Calculated properties

With r2SCAN, we obtain for O1 Pb1 Sr3 in P6_3/mmc a formation enthalpy of -1.6 eV per atom. Calculations on C4 Si3 Ti1 in P3m1 with HSE06 yield a formation enthalpy of -0.2 eV per atom. Calculations on PbPo (lead polonide) in P6_3/mmc with r2SCAN+rVV10 yield a formation enthalpy of -0.3 eV per atom. With r2SCAN+U, we obtain for As1 Ni10 O16 Si2 in R-3m a formation enthalpy of -1.6 eV per atom. Calculations on Cu2 Hf1 Sc1 in Fm-3m with r2SCAN yield a formation enthalpy of -0.2 eV per atom. Calculations on HfGeO4 (hafnium germanate) in Cmmm with r2SCAN yield a formation enthalpy of -2.7 eV per atom. With r2SCAN+rVV10, we obtain for BeTe (beryllium telluride) in Pnnm a formation enthalpy of -0.4 eV per atom. Calculations on YBe2VN4 in I-42m with r2SCAN yield a formation enthalpy of -1.2 eV per atom. With r2SCAN+rVV10, we obtain for Cu7 Ni2 Te12 in Pm a formation enthalpy of -0.1 eV per atom. With r2SCAN+U, we obtain for Bi1 Cu7 O12 in Im-3 a formation enthalpy of -0.6 eV per atom. Calculations on In3 La4 in I4/mmm with r2SCAN yield a formation enthalpy of -0.5 eV per atom. Calculations on O10 P2 Sr1 V2 in Fdd2 with r2SCAN+U yield a formation enthalpy of -2.7 eV per atom. With r2SCAN+U, we obtain for Cs2Ni(O2)2 in Immm a formation enthalpy of -0.9 eV per atom. With r2SCAN, we obtain for ordered Hf0.5Ti0.5O2 in Pnc2 a formation enthalpy of -3.5 eV per atom. Measurements on HfTiO4 (orthorhombic alpha-PbO2 type, disordered, Pbcn) find a formation enthalpy of -2034 kJ/mol (powder, 298 K, oxide-melt solution calorimetry with tabulated oxide enthalpies). With r2SCAN+U, we obtain for CuPt2TiO7 in P-1 a formation enthalpy of -1.4 eV per atom. Calculations on H1 Mo1 O2 in P2_1/m with r2SCAN+U yield a formation enthalpy of -1.6 eV per atom. With PBEsol, we obtain for Be7SnTe8 in P3m1 a formation enthalpy of -0.3 eV per atom. With r2SCAN, we obtain for SrCaCoN2 in C2/m a formation enthalpy of -0.7 eV per atom. Calculations on ZnCN2 (zinc carbodiimide) in I-42d with r2SCAN yield a formation enthalpy of -0.1 eV per atom. Calculations on Hf1 Se1 in P-6m2 with r2SCAN yield a formation enthalpy of -1.4 eV per atom. Calculations on Ba3Bi4O12 in Im-3 with PBEsol yield a formation enthalpy of -1.7 eV per atom. Calculations on Al1 F12 Mn2 Na5 in P-1 with r2SCAN+U yield a formation enthalpy of -3.2 eV per atom. With r2SCAN, we obtain for TiW2C3 in P-3m1 a formation enthalpy of -0.2 eV per atom. With r2SCAN, we obtain for Cu1 Ga1 Hg1 S3 Se1 Zn1 in P1 a formation enthalpy of -0.6 eV per atom. Calculations on Cs2Rb8Cr11Te16 in P1 with r2SCAN yield a formation enthalpy of -0.7 eV per atom. With r2SCAN+U, we obtain for Ac1 Cr1 O4 in P2_1/c a formation enthalpy of -2.8 eV per atom. With r2SCAN+rVV10, we obtain for ordered SnSb0.5As1.5 in Imm2 a formation enthalpy of 0.0 eV per atom. Calculations on Sr3PbSeS3 in Pm-3m with r2SCAN+rVV10 yield a formation enthalpy of -2.0 eV per atom. Calculations on B5 Ni1 V3 in Cmcm with PBEsol yield a formation enthalpy of -0.7 eV per atom. With r2SCAN, we obtain for ScZr4N4 in I4/m a formation enthalpy of -1.8 eV per atom. With r2SCAN, we obtain for Al8 Li63 N8 in P3m1 a formation enthalpy of -0.3 eV per atom. With r2SCAN, we obtain for As3 Ga1 Mn2 Sr1 in R3m a formation enthalpy of -0.7 eV per atom.